First-principles data

- SrAl₂Ga₂ (space group P-3m1): GGA-PBEsol DOS near EF (about ±0.2 eV) 0.491 states/eV per atom, intraband plasma frequency ωp (isotropic average) 4.883 eV, basal-plane Drude plasma energy ħω_p 5.184 eV, intraband plasma frequency ωp (E ∥ c) 4.219 eV, mean ρ0 × λ over crystal directions 14.18 10⁻¹⁶ Ω m², ab-plane ρ × λ 12.49 10⁻¹⁶ Ω m²
- CdSe (space group Fm-3m): GGA-PBEsol (remark: doubtful) DOS near EF (about ±0.2 eV) 0.205 states/eV per atom
- YGa2 (space group P6/mmm), at 2 GPa: vdW-DF-C09 DOS near EF (about ±0.2 eV) 0.465 states/eV per atom, mean Fermi velocity ⟨vF⟩ 5.847 10⁵ m/s
- InSe (space group Fm-3m), on the lattice of InTe: GGA-PBEsol DOS near EF (about ±0.2 eV) 0.600 states/eV per atom, mean Fermi velocity ⟨vF⟩ 7.106 10⁵ m/s
- Hf2CN (space group R3m): r2SCAN meta-GGA DOS near EF (about ±0.2 eV) 0.299 states/eV per atom, mean Fermi velocity ⟨vF⟩ 5.545 10⁵ m/s, intraband plasma frequency ωp (isotropic average) 4.255 eV, basal-plane Drude plasma energy ħω_p 4.147 eV, intraband plasma frequency ωp (E ∥ c) 4.463 eV, mean ρ0 × λ over crystal directions 16.51 10⁻¹⁶ Ω m²
- rutile-type ruthenium dioxide: GGA-PBEsol DOS near EF (about ±0.2 eV) 0.564 states/eV per atom, intraband plasma frequency ωp (isotropic average) 3.636 eV, basal-plane Drude plasma energy ħω_p 3.614 eV, intraband plasma frequency ωp (E ∥ c) 3.680 eV, mean ρ0 × λ over crystal directions 11.73 10⁻¹⁶ Ω m², ab-plane ρ × λ 12.15 10⁻¹⁶ Ω m²; vs lab value: plasma energy = 5.22 eV (Drude term of Drude-Lorentz fit, bulk), plasma energy = 3.16 eV (in the basal plane, for light polarised along a, at 10 K and at room temperature, from optical reflectivity, on a single crystal)
- TaWMo₂ (space group Fm-3m): GGA-PBEsol DOS near EF (about ±0.2 eV) 0.454 states/eV per atom, mean Fermi velocity ⟨vF⟩ 7.348 10⁵ m/s, VRH shear modulus G 124.3 GPa, Young's modulus E in the Hill approximation 324.2 GPa, single-crystal elastic constant C11 486.4 GPa, single-crystal elastic constant C12 170.8 GPa
- SnAu₅ (space group F-43m): GGA-PBEsol DOS near EF (about ±0.2 eV) 0.572 states/eV per atom
- WRuRhAl (space group P4mm): GGA-PBE DOS near EF (about ±0.2 eV) 0.611 states/eV per atom, mean Fermi velocity ⟨vF⟩ 5.107 10⁵ m/s
- C40 tantalum disilicide: GGA-PBE DOS near EF (about ±0.2 eV) 0.362 states/eV per atom
- HfTaC (space group P3m1), on the lattice of HfMoC: GGA-PBE DOS near EF (about ±0.2 eV) 0.831 states/eV per atom, mean Fermi velocity ⟨vF⟩ 3.328 10⁵ m/s
- Cd₂C (space group Fm-3m): GGA-PBE DOS near EF (about ±0.2 eV) 0.118 states/eV per atom
- hcp lanthanum: GGA-PBE DOS near EF (about ±0.2 eV) 1.842 states/eV per atom
- L12 PdCu₃: GGA-PBEsol DOS near EF (about ±0.2 eV) 0.366 states/eV per atom, VRH shear modulus G 58.26 GPa, Young's modulus E in the Hill approximation 157.4 GPa, single-crystal elastic constant C11 217.6 GPa, single-crystal elastic constant C12 154.9 GPa, single-crystal elastic constant C44 88.07 GPa
- γ-titanium aluminide (space group P4/mmm), +2% uniaxial strain along [110], other dimensions held: DFT-LDA DOS near EF (about ±0.2 eV) 0.900 states/eV per atom, mean Fermi velocity ⟨vF⟩ 3.736 10⁵ m/s, intraband plasma frequency ωp (isotropic average) 4.923 eV, mean ρ0 × λ over crystal directions 8.588 10⁻¹⁶ Ω m², elastic strain energy 3.617 meV atom⁻¹, σ_uniaxial (tensile > 0) 3.636 GPa
- TiTaNbC₃ (space group I4mm): GGA-PBE DOS near EF (about ±0.2 eV) 0.336 states/eV per atom
- L12 Ni3Ge (space group Pm-3m), +2.4% uniaxial strain along [111], other dimensions held: GGA-PBE (remark: doubtful) DOS near EF (about ±0.2 eV) 0.511 states/eV per atom
- TaRu₂Ga (space group Fm-3m), on the lattice of TaNi2Ga: WC DOS near EF (about ±0.2 eV) 0.049 states/eV per atom
- 4H-silver: vdW-DF DOS near EF (about ±0.2 eV) 0.275 states/eV per atom, mean Fermi velocity ⟨vF⟩ 14.23 10⁵ m/s
- kotulskite (palladium monotelluride), +0.75% biaxial strain in the (0001) plane: RPBE+SOC DOS near EF (about ±0.2 eV) 0.510 states/eV per atom, mean Fermi velocity ⟨vF⟩ 5.506 10⁵ m/s
- AgAl₃ (space group P-6m2): GGA-PBE DOS near EF (about ±0.2 eV) 0.326 states/eV per atom, mean Fermi velocity ⟨vF⟩ 10.35 10⁵ m/s
- CaCu₅ (space group P6/mmm): PW91 DOS near EF (about ±0.2 eV) 0.415 states/eV per atom
- B1 lanthanum monosulfide, +2% biaxial strain in the (001) plane, other dimensions held: GGA-PBEsol DOS near EF (about ±0.2 eV) 0.590 states/eV per atom, mean Fermi velocity ⟨vF⟩ 6.728 10⁵ m/s, intraband plasma frequency ωp (isotropic average) 5.654 eV, basal-plane Drude plasma energy ħω_p 5.580 eV, intraband plasma frequency ωp (E ∥ c) 5.800 eV, mean ρ0 × λ over crystal directions 11.38 10⁻¹⁶ Ω m²
- RuNiAl₂ (space group P4/mmm): DFT-LDA DOS near EF (about ±0.2 eV) 0.354 states/eV per atom, mean Fermi velocity ⟨vF⟩ 5.316 10⁵ m/s
- ZrRuNiSi₂ (space group I-4m2): WC DOS near EF (about ±0.2 eV) 0.470 states/eV per atom
- TiRuCN (space group P4/mmm), on the lattice of TiHfCN: DFT-LDA DOS near EF (about ±0.2 eV) 1.044 states/eV per atom, mean Fermi velocity ⟨vF⟩ 2.641 10⁵ m/s, spin polarization near the Fermi level -11.52 %, maximum atom-resolved spin moment 0.399 μ_B
- rock-salt hafnium carbide (space group Fm-3m), -0.5% biaxial strain in the (110) plane: r2SCAN meta-GGA DOS near EF (about ±0.2 eV) 0.123 states/eV per atom, intraband plasma frequency ωp (isotropic average) 3.660 eV, mean ρ0 × λ over crystal directions 28.17 10⁻¹⁶ Ω m², elastic strain energy 1.109 meV atom⁻¹, avg. in-plane stress (+ = tension) -2.884 GPa
- hexagonal close-packed rhenium, -1.5% biaxial strain in the (10-10) plane: GGA-PBE DOS near EF (about ±0.2 eV) 0.840 states/eV per atom, elastic strain energy 14.14 meV atom⁻¹, avg. in-plane stress (+ = tension) -10.33 GPa
- fluorite-type PtSn₂ (space group Fm-3m), -3% uniaxial strain along [111]: GGA-PBE DOS near EF (about ±0.2 eV) 0.353 states/eV per atom, mean Fermi velocity ⟨vF⟩ 8.524 10⁵ m/s
- B2 PdMg: GGA-PBEsol DOS near EF (about ±0.2 eV) 0.427 states/eV per atom, intraband plasma frequency ωp (isotropic average) 7.578 eV, mean ρ0 × λ over crystal directions 8.050 10⁻¹⁶ Ω m²
- L10 AuCu (space group P4/mmm), at 6 GPa: GGA-PBE DOS near EF (about ±0.2 eV) 0.307 states/eV per atom, mean Fermi velocity ⟨vF⟩ 10.97 10⁵ m/s
- delta-Al₃Ni₂ (space group P-3m1), at 6 GPa: GGA-PBE DOS near EF (about ±0.2 eV) 0.263 states/eV per atom